Si2N2O in Cmc21, +3% biaxial strain in the (001) plane
functional: PBEsol
mean atomic volume: 12.6 A^3/atom
experiment: unstrained Si2N2O (Cmc21): volume = 11.81 Å³/atom (diffraction)

HfPt2SSe5, 2D sheet, uniaxial strain of -2% parallel to the shortest primitive vector
functional: PBE
in-plane lateral strain: 0.514 %